With PET-OMat-S (machine-learned potential), we obtain for Lu6AuCd (space group Pm-3) (at 4 GPa) a mean atomic volume of 24.3 Å3/atom.
With PBE, we obtain for nantokite (CuCl) a mean atomic volume of 20.0 Å3/atom. In the lab, it shows a volume of 19.90 Å³/atom (diffraction).
Calculations on K2FI (space group P4/mmm) (at 1 GPa) with PBE yield a mean atomic volume of 28.1 Å3/atom.
Calculations on InAl3NAs3 (space group Cm) (biaxially strained by +3% in the (001) plane) with PBEsol yield an E_strain of 11.54 meV per atom and an average in-plane normal stress (+ tensile, − compressive) of 2.971 GPa.
Calculations on In2PBr (space group R3m) with PBE+D3(BJ) yield a lowest Γ-point phonon frequency excluding acoustic modes (imaginary reported as negative) of 19.90 1/cm.
With PBE, we obtain for AlInN2 (space group R-3m) a lowest Γ-point phonon frequency excluding acoustic modes (imaginary reported as negative) of 176.4 1/cm.
With HSE06, we obtain for ScInAlGaO6 (space group R3) (biaxially strained by -2.25% in the (0001) plane) a calculated Eg (direct) of 5.003 eV.
Calculations on AlCu2InO4 (space group P-3m1) (-2.4% equibiaxial strain in (0001), other strain components zero) with PBEsol yield an E_strain of 14.25 meV per atom and an average in-plane normal stress (+ tensile, − compressive) of -7.677 GPa.
Calculations on Pb2AsTaO6 (space group Amm2) (on the lattice of Pb2SbTaO6) with HSE06@PBE yield a calculated band gap of 2.00 eV.
With PBEsol, we obtain for Cs2OsCl3Br3 (space group Fmm2) a near-Fermi-level density of states (DOS, window half-width ≈ 0.2 eV) of 0.639 states/eV per atom, a spin polarization near the Fermi level of -99.68 % and a largest on-site spin moment of 1.300 Bohr magnetons.
Calculations on LaScAl2O6 (space group P4/mmm) (at 10 gigapascals) with PBE yield a mean atomic volume of 9.9 Å3/atom.
With PBE+D3(BJ), we obtain for O1-NiO2 (space group P-3m1) a calculated Eg (direct) of 1.016 eV.
Calculations on alpha′-Ag3In (space group Pm-3m) with PBE yield a ρ_calc of 9.592 g/cm^3, a ⟨dNN⟩ of 2.994 angstrom, a lattice parameter a of 4.234 angstrom and a mean Ag-site bond distance (CN = 12) of 2.994 angstrom. As measured, Ag3In (Pm-3m) has a = 4.144 Å (diffraction).
With r²SCAN+rVV10, we obtain for InGaS2 (space group R3m) a calculated band gap of 1.45 eV.
With mBJ, we obtain for MgZnGe2O6 (space group R3) a directional harmonic mean hole mass ⟨1/mh*⟩⁻¹ of 2.059 m_e.
Calculations on GeSi2N4 (space group P2_1/m) with GFN1-xTB (tight binding) yield a directional harmonic mean hole mass ⟨1/mh*⟩⁻¹ of 2.068 m_e.
Calculations on InGaO3 (space group R3c) with PBE (remark: without LO-TO splitting) yield a highest phonon wavenumber at q = 0 (without LO–TO splitting) of 604 1/cm.
With r2SCAN, we obtain for MnCrFeO4 (space group Imma) a net magnetic moment μ of 0.43 Bohr magnetons per atom. Measurements on MnCrFeO4 (spinel, Fd-3m) find a saturation moment per atom of 0.03 μB.
With PBEsol, we obtain for NiCuAl (space group I4mm) (+2% biaxial strain in the (100) plane, other dimensions held) a near-Fermi-level density of states (DOS, window half-width ≈ 0.2 eV) of 0.463 states/eV per atom, a Fermi-surface average of vF of 6.332 10⁵ m/s and an E_strain of 7.645 meV per atom.
With r²SCAN+rVV10, we obtain for Al3B4N7 (space group Cm) (at 8 gigapascals) a mean atomic volume of 9.3 Å3/atom.
Calculations on Mo2SSe2Te (space group P3m1) (+1.5% equibiaxial strain in (0001), other strain components zero) with PBEsol yield a me* of 0.63 m_e.
Calculations on In2Ga2AlP5 (space group R3m) with GFN1-xTB (tight binding) yield a lowest Γ-point phonon frequency excluding acoustic modes (imaginary reported as negative) of 37.07 1/cm.
With MACE-MPA-0 (machine-learned potential), we obtain for LiPbLaHf3O9 (space group P3m1) (remark: without LO-TO splitting) a highest phonon wavenumber at q = 0 (without LO–TO splitting) of 795 1/cm.
With LDA, we obtain for ScGa2AlO6 (space group R3) a formation energy per atom of -3.04 eV/atom.